Computed values

[DFT (PBEsol)] rock-salt SrTe (space group Fm-3m), +2.4% biaxial strain in the (110) plane: density = 4.805 g/cm3, mean nearest-neighbor separation = 3.317 angstrom, shortest Sr–neighbor distance in the first coordination shell = 3.317 angstrom, longest Sr–X distance (X = first-shell neighbor) = 3.382 angstrom, perpendicular strain ε⊥ along the (110) normal = -1.592 %; vs experimental value: unstrained SrTe (rock-salt, Fm-3m): density 4.83 g/cm³
[DFT (PBEsol)] tetragonal SiS2 (space group I-42d): density = 2.357 g/cm3, mean nearest-neighbor separation = 2.140 angstrom, a = 5.493 angstrom, c = 8.614 angstrom, mean distance between the silicon site and the 4 closest atoms = 2.140 angstrom; vs experimental value: a = 5.42, c = 8.718 Å (diffraction); SiS2 (orthorhombic, Ibam): density 2.04 g/cm³